First-principles data

* ZnCdS2 [P3m1], (11-20) surface, 7.9 Å slab: RPBE E_vac − E_CBM 3.8 eV
* Hg2SSe [P3m1], (11-20) surface, 6.4 Å slab: PBEsol E_vac − E_CBM 4.5 eV
* KCl, (110) surface, 13.3 Å slab: rSCAN E_vac − E_CBM 1.0 eV [measured: KCl (Fm-3m): electron affinity = 0.38 eV (single crystal, additively coloured crystal with K colloids, 300-450 C, assuming metal work function 2.2 eV, electronic conductivity temperature dependence)]
* Sn2S3Se [Pm], sheet, 2 layers: PBE+D3(BJ) (remark: doubtful) E_vac − E_CBM 5.4 eV
* GaInAl4Se6, 2D slab: PBE+D3(BJ) (remark: doubtful) E_vac − E_CBM 3.6 eV
* MnBa2O3 [C2/c], (001) surface, 19.0 Å slab: HSE03 (remark: not the ground state) E_vac − E_CBM 1.3 eV
* AlZnScO4 [R3m], (11-20) surface, 8.1 Å slab: PBEsol E_vac − E_CBM 2.5 eV
* Ba2BiTaO6 [C2/m], (010) surface, 9.1 Å film: r²SCAN E_vac − E_CBM 3.4 eV
* SrH2, slab model of the (001) surface, thickness ~14 Å, Br replacing the outermost H atoms: PBE+D3(BJ) E_vac − E_CBM 2.6 eV
* NaCl, (001) surface, 14.0 Å slab: LDA E_vac − E_CBM 1.4 eV [measured: NaCl (Fm-3m): electron affinity = 0.8 eV (published photoelectric threshold minus luminescence-excitation gap)]
* rock-salt CsCl, (110) surface, 7.3 Å slab: PBEsol E_vac − E_CBM 1.3 eV
* chalcopyrite AlCuS2, (110) surface, 7.4 Å slab: r²SCAN E_vac − E_CBM 3.5 eV
* KCsS [F-43m], (110) surface, 5.5 Å slab: PBE+D3(BJ) E_vac − E_CBM 1.3 eV
* CdI2-type SnSe2, 2D slab, 2 monolayers: LDA E_vac − E_CBM 5.6 eV [measured: SnSe2 (P-3m1): electron affinity = 5.18 eV (n-type)]
* Ga2AlNP2 [Imm2], (100) surface, 5.5 Å film: revPBE E_vac − E_CBM 4.6 eV
* WSSe [P-3m1], 2D slab, 2 monolayers: PW91 E_vac − E_CBM 4.1 eV
* β-GaSe, 2D slab, 1-layer: HSE06@PBE E_vac − E_CBM 3.5 eV [measured: GaSe (phase not stated): electron affinity = 3.35 eV]
* alpha-SnO, 2D slab, 3 monolayers: r2SCAN+D3(BJ) E_vac − E_CBM 3.8 eV [measured: SnO (P4/nmm): electron affinity = 3.8 eV (printed film about 4 nm thick, UPS)]
* β-Ga2O3 [C2/m], (100) surface, 12.1 Å film: HSE06@PBE E_vac − E_CBM 4.7 eV [measured: electron affinity = 4 eV (single crystal, (100) face, photoemission spectroscopy)]
* beta-Si3N4, (0001) surface, 4.4 Å slab: vdW-DF E_vac − E_CBM 4.7 eV [measured: Si3N4 (amorphous): electron affinity = 2.1 eV]
* AlGaPAs [Pmc21], (010) surface, 6.8 Å film: PBEsol+D3 E_vac − E_CBM 4.0 eV
* PtTe2 [P-3m1], (10-10) surface, 3.5 Å film: PBE E_vac − E_CBM 4.2 eV
* trigonal Te [P3121], (0001) surface, 11.9 Å film: PBEsol E_vac − E_CBM 5.0 eV [measured: Te (P3121): electron affinity = 4.6 eV]
* Ca4P2O [I4/mmm], (100) surface, 4.5 Å slab: HSE06 E_vac − E_CBM 1.8 eV
* Sb2S3 [R-3m], 2D slab, 3 monolayers: optB88-vdW E_vac − E_CBM 5.7 eV
* α-SnSe [Pnma], 2D slab, 2 monolayers: rev-vdW-DF2 E_vac − E_CBM 3.7 eV [measured: SnSe (orthorhombic (GeS-type, Pnma)): electron affinity = 4.03 eV ((100) face, photoemission plus optical absorption)]
* GaAlP2 [Pmc21], (010) surface, 13.3 Å film: HSE06@PBE E_vac − E_CBM 3.5 eV
* Sb2Se3 [Pnma], sheet, 1 layer: HSE03 E_vac − E_CBM 4.3 eV [measured: Sb2Se3 (Pnma): electron affinity = 4.15 eV]
* CdMgCl4 [P2/c], 2D slab, 1-layer: LDA E_vac − E_CBM 4.0 eV
* Al2SeS, sheet: r2SCAN+D3(BJ) E_vac − E_CBM 3.9 eV
* zinc-blende SiGe [F-43m], (110) surface, 7.9 Å film, hydrogen-capped: PBE E_vac − E_CBM 3.2 eV
* Si2CGe [Pmn21], (100) surface, 8.5 Å slab: PBEsol E_vac − E_CBM 4.5 eV